Computed values

## In2NAs in Pmc21, (110) surface, 16.9 Å film
HSE06 hybrid DFT results
electron affinity: 4.7 eV

## monoclinic InVO4 in C2/m
GW (G0W0@r2SCAN) results
computed widest gap near the Fermi level: 5.444 eV
computed gap between filled and empty levels: 5.444 eV

## TiCu3LiTe4 in #215
HSE06 hybrid DFT results
computed band gap: 1.8 eV
experiment: band gap = 1.34 eV (powder, diffuse reflectance)

## Cs2AgCl7 in I4/mmm, (010) surface, 7.6 Å film
GGA-PBEsol results
surface energy: 0.1 J/m²

## CrNaK2F6 in #225, (110) facet, 5.8 Å thick film
HSE06 hybrid DFT results
computed band gap: 5.1 eV

## Ga5InN2As4 in #6, antimony at the arsenic position (site 3 of 4), substituted fraction x = 1/8
SevenNet-0 (machine-learned potential) results
substitution energy: 0.5 eV

## Nb2Rh9Zn in P4/mmm
HSE03 results
density of states within about 0.4 eV of the Fermi level: 0.577 states/eV per atom

## Al2GaP2Sb in #119, (100) facet, 8.0 Å thick film
HLE16 results
electron affinity: 4.6 eV

## La2Ni2GeSi in P-6m2, neutral Ge vacancy, 24-atom cell
GGA-PBEsol results
density of states within about 0.4 eV of the Fermi level: 0.913 states/eV per atom

## NiScP in #62, (001) facet, 3.5 Å thick film
HSE06 hybrid DFT results
work function: 2.7 eV

## Ga4N2AsSb in #115
r2SCAN+SOC results
remark: doubtful
density of states within about 0.4 eV of the Fermi level: 0.169 states/eV per atom

## V3SiC in #62, (001) facet, 16.7 Å thick film
HSE06 hybrid DFT results
density of states within about 0.2 eV of the Fermi level: 0.358 states/eV per atom

## CrNb5CN5 in #6, tantalum at the niobium position (site 2 of 5), substituted fraction x = 1/10
r2SCAN meta-GGA results
remark: not the ground state
lattice constant a: 4.375 Å
lattice constant b: 4.377 Å
lattice constant c: 7.005 Å
mean distance from the doped site to its 6 nearest neighbours: 2.204 Å
change in volume per atom: -0.098 %

## Fe3RuY2 in #194, (10-10) facet, 13.1 Å thick film
r2SCAN meta-GGA results
net magnetic moment: 1.2 μB per atom

## Sr2GeNAs in P21/m
HSE06 hybrid DFT results
formation energy: -0.8 eV per atom

## β′-Mg9Si5, lithium at the magnesium position (4-fold site), substituted fraction x = 1/18
optPBE-vdW results
density of states within about 0.4 eV of the Fermi level: 0.220 states/eV per atom

## Fe2CsSe3 in #63, (110) facet, 14.8 Å thick film
HSE06 hybrid DFT results
computed band gap: 0.0 eV

## Ba2MgGe2O7 in P-421m
HISS results
computed widest gap near the Fermi level: 6.568 eV
computed gap between filled and empty levels: 6.568 eV

## GaMn2Ge in #107, (100) facet, 4.1 Å thick film
r2SCAN meta-GGA results
density of states within about 0.2 eV of the Fermi level: 0.686 states/eV per atom
spin polarisation near the Fermi level: -28.12 %
largest spin moment on one atom: 3.718 μB

## AlPrH6 in #166, (11-20) facet, 12.6 Å thick film
r2SCAN meta-GGA results
net magnetic moment: 0.2 μB per atom

## CrCdTlCl6 in #149, (11-20) facet, 9.7 Å thick film
GGA-PBEsol results
ionization potential: 6.3 eV

## LiSnS2 in R-3m, (10-10) surface, 4.3 Å film
HSE06 hybrid DFT results
remark: doubtful: a label or description may not fit the structure that was computed
computed band gap: 1.7 eV

## CuAuCo2N in #123
SevenNet-0 (machine-learned potential) results
volume: 12 Å³ per atom

## Sr3Ga3Ge2TaO14 in #150, indium at the germanium position, substituted fraction x = 1/4
DFT-LDA results
net spin moment of the cell: 1 μB
largest spin moment on one atom: 0.247 μB